DFT results

Formula & Space group & System & Method & Remark & Result & experiment \\
\hline
MgVGaO4 & Imma & neutral interstitial oxygen (O(i)), 28-atom cell & r2SCAN meta-GGA & - & density of states within about 0.4 eV of the Fermi level 0.107 states/eV per atom; spin polarisation near the Fermi level 99.26 %; net spin moment of the cell 6 μB; largest spin moment on one atom 1.645 μB & - \\
Ba2Ag2AsSb & P-6m2 & Ge substituting for As, 1 in 4 & HSE06 hybrid DFT & - & substitution energy 1.63 eV & - \\
MgHgS2 & - & (010) film, about 9 Å thick (on the ordered crystal's own axes), with Zn for the outermost Hg & DFT-LDA & - & electron affinity 4.26 eV & - \\
double perovskite MgLa$_{2}$GeO$_{6}$ & - & substitutional Cu on the Ge site, 1 in 4 & r2SCAN meta-GGA & - & net spin moment of the cell 1 μB; largest spin moment on one atom 0.592 μB & - \\
(110) Y$_{2}$Pt$_{2}$In$_{3}$ surface & C2/m & 11.9 Å film & DFT (PBEsol) & - & surface energy 1.33 J/m² & - \\
(11$\bar{2}$0) Co$_{5}$Pd$_{3}$ surface & P3m1 & 6.5 Å film & DFT (PBEsol) & - & work function 4.66 eV & - \\
(001) CsBF$_{4}$ surface & Pnma & 11.5 Å film & DFT (PBEsol) & - & ionization potential 8.46 eV & - \\
YFeSi & P4/nmm & - & BEEF-vdW & - & density of states within about 0.2 eV of the Fermi level 0.931 states/eV per atom & - \\
Y$_{3}$Zn$_{2}$Si$_{4}$ & C2/m & - & r2SCAN meta-GGA & - & formation energy -0.74 eV per atom & - \\
RhNiSi$_{2}$ & P4mm & substitutional Cu on the Ni site, 1 in 8 & MACE-MPA-0 (machine-learned potential) & - & substitution energy 0.88 eV & - \\
Ba6Mg2In & Fmmm & (110) surface, 11.2 Å film & HSE06 hybrid DFT & doubtful: it includes the strain energy of another functional's geometry & surface energy 0.39 J/m² & - \\
stannite Cu2HgGeS4 & I-42m & - & DFT (PBEsol) & - & volume 19.6 Å³ per atom & volume = 19.84 Å³/atom (diffraction) \\
(110) MgTaRh$_{2}$ surface & P4/mmm & 10.7 Å film & HSE06 hybrid DFT & - & work function 4.50 eV & - \\
Pt$_{5}$PdTe$_{12}$ & C2/m & - & rev-vdW-DF2 & - & formation energy -0.34 eV per atom & - \\
Ni$_{2}$AuIn$_{2}$ & P3m1 & substitutional Ag on the Ni site (next to 6 Au, 2 In and 3 Ni), 1 in 12 & TM & - & density of states within about 0.4 eV of the Fermi level 0.541 states/eV per atom & - \\
Mg$_{3}$PtAl$_{3}$Ge$_{2}$ & P$\bar{6}$2m & - & PET-OMAD-S (machine-learned potential) & - & formation energy -0.47 eV per atom & - \\
Pt$_{5}$SiBi & P4/mmm & neutral Bi on the Pt site (11-fold site), 28-atom cell & rMS-RPBEl & - & density of states within about 0.4 eV of the Fermi level 0.444 states/eV per atom & - \\
LaRh$_{6}$Si$_{4}$ & P$\bar{6}$m2 & substitutional Ga on the Si site (8-fold site), 1 in 12 & r2SCAN meta-GGA & - & density of states within about 0.4 eV of the Fermi level 0.351 states/eV per atom & - \\
NiCu2Sn4 & C2/m & (010) surface, 8.2 Å film & HSE12 & doubtful: it includes the strain energy of another functional's geometry & surface energy 0.89 J/m² & - \\
(110) RhAuGa$_{3}$ surface & C2/m & 13.1 Å film & r2SCAN+D3(BJ) & - & calculated band gap 0.00 eV & - \\
Mg3Y3Au2Al & P31m & - & revTPSS & - & density of states within about 0.4 eV of the Fermi level 0.620 states/eV per atom & - \\
(010) Au$_{3}$In$_{2}$Sn surface & P2$_{1}$/m & 7.7 Å film & HSE06 hybrid DFT & - & calculated band gap 0.00 eV & - \\
Fe2Ga2S5 & P63/mmc & sheet, 1 layer & r2SCAN meta-GGA & not the ground state & calculated band gap 0.00 eV & - \\
Cr3AgO8 & P-1 & neutral Cu interstitial, 36-atom cell & r2SCAN+rVV10 & - & net spin moment of the cell 10 μB; largest spin moment on one atom 2.442 μB & - \\